Calculated properties

(0 0 1)-oriented IrO2 surface in No. 205, 4.9 Å film
functional: revPBE
work function: 5.27 eV

Zn2NCl in No. 160, atomically thin sheet, 3 layers
functional: optB88-vdW
remark: doubtful
work function: 3.62 eV

(1 0 0)-oriented AuLiO surface in No. 139, 4.6 Å film
functional: r²SCAN+SOC
work function: 5.31 eV

(1 1 1)-oriented Fe surface in No. 225, 7.9 Å film
functional: DFT-PBE
remark: doubtful
work function: 5.11 eV
expt.: Fe (Im-3m): work function = 4.81 eV ((111) face)

4Ha-NbSe2, atomically thin sheet, 2 layers
functional: optB88-vdW
work function: 5.82 eV
expt.: NbSe2 (P63/mmc): work function = 5.9 eV

TaB, (001)-oriented film, about 8 Å thick, with W for the outermost Ta
functional: RPBE
work function: 4.03 eV

Sn2InAu, (110)-oriented film, about 7 Å thick (on the ordered crystal's own axes), with Pd for the outermost In
functional: DFT-PBEsol
work function: 4.39 eV

SnGeH, atomically thin sheet, with F for the outermost H
functional: DFT-PBE
work function: 7.31 eV

(0 1 0)-oriented AgAu3 surface in No. 12, 8.6 Å film
functional: PW91
work function: 4.56 eV

graphite (C) in No. 194, atomically thin sheet, 4 layers
functional: DFT (LDA)
work function: 4.60 eV
expt.: C (graphene, P63/mmc): work function = 4.5 eV (monolayer, UPS)

PdRu3 in Pm-3m, (111) surface, 13.1 Å film
functional: DFT-PBEsol
work function: 5.17 eV

Pd4S in P-421c, (001) surface, 5.5 Å film
functional: DFT-r2SCAN
work function: 5.18 eV

AgCuIn4 in I422, (100) surface, 10.3 Å film
functional: DFT-PBE
work function: 3.87 eV

Mn2FeGe in Ama2, (100) surface, 4.2 Å film
functional: DFT-PBE
work function: 4.46 eV

TiSi, (010)-oriented film, about 8 Å thick, with Zr for the outermost Ti
functional: DFT-PBE
work function: 3.29 eV

(0 0 1)-oriented rock-salt InP surface, 13.8 Å film
functional: DFT-PBE
work function: 4.62 eV
expt.: InP (zincblende, F-43m): work function = 4.65 eV

(0 1 0)-oriented Sn8CuAu surface in No. 21, 6.1 Å film
functional: DFT-PBE
work function: 3.71 eV

Co, (110)-oriented film, about 8 Å thick
functional: DFT-r2SCAN
work function: 4.54 eV

VSe2 in No. 164, atomically thin sheet, 2 layers
functional: vdW-DF-cx
remark: not the ground state; doubtful
work function: 5.10 eV
expt.: VSe2 (P-3m1): work function = 5 eV (film, 1 layer, 300 K, synchrotron photoemission)

ScZn3 in P63/mmc, (0001) surface, 4.4 Å film
functional: DFT-PBE
work function: 4.18 eV

(0 0 1)-oriented Pb4Pt surface in No. 68, 6.7 Å film
functional: DFT-PBE
work function: 3.73 eV

1T-TiSe2, atomically thin sheet, 1 layer
functional: DFT (LDA)
work function: 5.58 eV

(0 1 0)-oriented ZrHf4N5 surface in No. 71, 4.5 Å film
functional: DFT-PBE
work function: 2.81 eV

(11-20)-oriented PtFe surface in No. 166, 5.4 Å film
functional: DFT-PBEsol
work function: 4.83 eV